[GAM] Ge₃Bi₁₀Se₂Te₂₁ in Cm, middle pair: calculated maximum bandgap in the neighbourhood of the Fermi energy = 0.516 eV, calculated electronic gap between occupied and empty levels = 0.516 eV
[HSE06@PBE] rutile-type ZrO₂ in P4₂/mnm, neutral oxygen vacancy, 24-atom cell: calculated maximum bandgap in the neighbourhood of the Fermi energy = 3.549 eV, calculated electronic gap between occupied and empty levels = 1.625 eV [expt.: undoped ZrO2 (phase not stated): band gap 5.8 eV]
[evGW0@PBEsol] Sc2Ga2GeO8 in C2/m, neutral Sc-on-Ga antisite, 26-atom cell: calculated maximum bandgap in the neighbourhood of the Fermi energy = 5.448 eV, calculated electronic gap between occupied and empty levels = 5.448 eV
[HSE06] rhombohedral CaUO₄: calculated maximum bandgap in the neighbourhood of the Fermi energy = 3.854 eV, calculated electronic gap between occupied and empty levels = 3.854 eV
[HSE06] 2H-Ge: calculated maximum bandgap in the neighbourhood of the Fermi energy = 0.357 eV, calculated electronic gap between occupied and empty levels = 0.357 eV
[HSE06] Ga₄In₃P₆As in Cm, neutral indium vacancy (site 2 of 3), 28-atom cell: calculated maximum bandgap in the neighbourhood of the Fermi energy = 1.400 eV, calculated electronic gap between occupied and empty levels = 0.000 eV
[r2SCAN+D4] AuHS in Aem2: calculated maximum bandgap in the neighbourhood of the Fermi energy = 2.069 eV, calculated electronic gap between occupied and empty levels = 2.069 eV
[HSE06] BaSiSe3 in C2/m, Al substituting for Si, 1 in 8 (remark: doubtful: the run may have ended in a false, metastable or unconverged electronic or spin state): calculated maximum bandgap in the neighbourhood of the Fermi energy = 2.894 eV
[HSE06] bismuth oxide BiO₂ in Pnna, arsenic-on-bismuth substitution (site 1 of 2), 1 in 16: calculated maximum bandgap in the neighbourhood of the Fermi energy = 2.005 eV, calculated electronic gap between occupied and empty levels = 2.005 eV [expt.: undoped BiO2 (C2/c): band gap 2.0 eV (powder)]
[PBEsol] Al₂Ga₄AsSb₅ in P1: calculated maximum bandgap in the neighbourhood of the Fermi energy = 0.382 eV, calculated electronic gap between occupied and empty levels = 0.382 eV
[HSE06] Rb2AcLaSe4 in P2/m: calculated maximum bandgap in the neighbourhood of the Fermi energy = 3.178 eV, calculated electronic gap between occupied and empty levels = 3.178 eV
[HSE06] HgZn5S4Se2 in P1: calculated maximum bandgap in the neighbourhood of the Fermi energy = 1.941 eV, calculated electronic gap between occupied and empty levels = 1.941 eV
[GW (G₀W₀@r2SCAN)] tetragonal HfSrO₃ in I4/mcm: calculated maximum bandgap in the neighbourhood of the Fermi energy = 6.023 eV, calculated electronic gap between occupied and empty levels = 6.023 eV [expt.: HfSrO3 (cubic perovskite, Pm-3m): band gap 6.1 eV]
[GW (G₀W₀@HSE06)] sodium silver sulfide NaAg₃S₂ in Fd-3m, neutral silver-on-sodium antisite, 24-atom cell: calculated maximum bandgap in the neighbourhood of the Fermi energy = 1.205 eV, calculated electronic gap between occupied and empty levels = 1.205 eV
[rMS-RPBEl] Sn₂F₃Cl in P2₁3, neutral chlorine interstitial, 24-atom cell: calculated maximum bandgap in the neighbourhood of the Fermi energy = 2.051 eV, calculated electronic gap between occupied and empty levels = 0.506 eV
[LDA] In2Al3N5 in I-4m2, P substituting for N (site 3 of 3), 1 in 25: calculated maximum bandgap in the neighbourhood of the Fermi energy = 1.171 eV, calculated electronic gap between occupied and empty levels = 1.171 eV
[HSE06] HfBaAs₂O₈ in C2/m, chlorine-on-oxygen substitution (site 2 of 3), 1 in 24: calculated maximum bandgap in the neighbourhood of the Fermi energy = 2.224 eV, calculated electronic gap between occupied and empty levels = 1.847 eV, net spin magnetic moment per cell = 1 μB, maximum spin magnetic moment on a single atom = 0.254 μB
[LAK] ZnMgSeTe in R3m, arsenic-on-selenium substitution, 1 in 7: calculated maximum bandgap in the neighbourhood of the Fermi energy = 2.483 eV, calculated electronic gap between occupied and empty levels = 0.000 eV
[r2SCAN] geikielite (MgTiO3) in R-3, Zn substituting for Ti, 1 in 8: calculated maximum bandgap in the neighbourhood of the Fermi energy = 3.266 eV, calculated electronic gap between occupied and empty levels = 0.568 eV [expt.: undoped MgTiO3 (geikielite, R-3): band gap 3.7 eV]
[MGGAC] alpha-V₂O₅ in Pmmn, gold-on-vanadium substitution, 1 in 8 (remark: doubtful): calculated maximum bandgap in the neighbourhood of the Fermi energy = 0.895 eV [expt.: undoped V2O5 (orthorhombic Pmmn): optical gap 2.08 eV (powder, 300 K, UV-vis diffuse reflectance)]
[r2SCAN+rVV10] MgCd2Sn3O6 in P1, In substituting for Cd (site 1 of 2), 1 in 4: calculated maximum bandgap in the neighbourhood of the Fermi energy = 1.614 eV, calculated electronic gap between occupied and empty levels = 0.000 eV
[HSEsol] Hg2AsCl2 in C2/m, neutral Hg vacancy (next to 1 As and 1 Cl), 40-atom cell: calculated maximum bandgap in the neighbourhood of the Fermi energy = 1.345 eV, calculated electronic gap between occupied and empty levels = 0.526 eV
[optB86b-vdW] pyrite-type GeN₂, fluorine-on-nitrogen substitution, 12.5% F: calculated maximum bandgap in the neighbourhood of the Fermi energy = 2.047 eV, calculated electronic gap between occupied and empty levels = 2.047 eV
[HSE06] sodium silver indium telluride NaAgIn₂Te₄ in I-42m, cadmium-on-indium substitution, 1 in 8: calculated maximum bandgap in the neighbourhood of the Fermi energy = 1.042 eV, calculated electronic gap between occupied and empty levels = 0.000 eV
[r2SCAN] magnesium cadmium zinc oxide Mg₃CdZn₂O₆ in Pmm2, copper-on-zinc substitution (site 1 of 2), 1 in 8: calculated maximum bandgap in the neighbourhood of the Fermi energy = 0.427 eV, calculated electronic gap between occupied and empty levels = 0.427 eV
[v2-sregTM] IrSbTe in P2₁3, lead-on-antimony substitution, 1 in 8: calculated maximum bandgap in the neighbourhood of the Fermi energy = 0.595 eV, calculated electronic gap between occupied and empty levels = 0.000 eV
[DD-r2SCANH] ZnCdSeTe in I2₁2₁2₁, neutral tellurium vacancy (site 1 of 2), 32-atom cell: calculated maximum bandgap in the neighbourhood of the Fermi energy = 1.876 eV, calculated electronic gap between occupied and empty levels = 1.876 eV
[r2SCAN+rVV10] Zr₂Hf₃S₉Se in P3m1, neutral sulfur vacancy (site 8 of 9), 45-atom cell (remark: doubtful): calculated maximum bandgap in the neighbourhood of the Fermi energy = 1.001 eV
[DD-r2SCANH+SOC] intermetallic La₃Cu₃Bi₄ in I-43d: calculated maximum bandgap in the neighbourhood of the Fermi energy = 0.429 eV, calculated electronic gap between occupied and empty levels = 0.429 eV
[PBEsol] Ba2TiSnO6 in Pmm2: calculated maximum bandgap in the neighbourhood of the Fermi energy = 2.163 eV, calculated electronic gap between occupied and empty levels = 2.163 eV
[DD-RSH-CAM] hafnium molybdenum oxide HfMoO₄ in I4₁/amd: calculated maximum bandgap in the neighbourhood of the Fermi energy = 4.062 eV, calculated electronic gap between occupied and empty levels = 4.062 eV, maximum spin magnetic moment on a single atom = 1.493 μB
[AM05] B₅P₂AsSb₂ in Imm2, tellurium-on-antimony substitution (site 1 of 2), 1 in 10: calculated maximum bandgap in the neighbourhood of the Fermi energy = 0.537 eV, calculated electronic gap between occupied and empty levels = 0.000 eV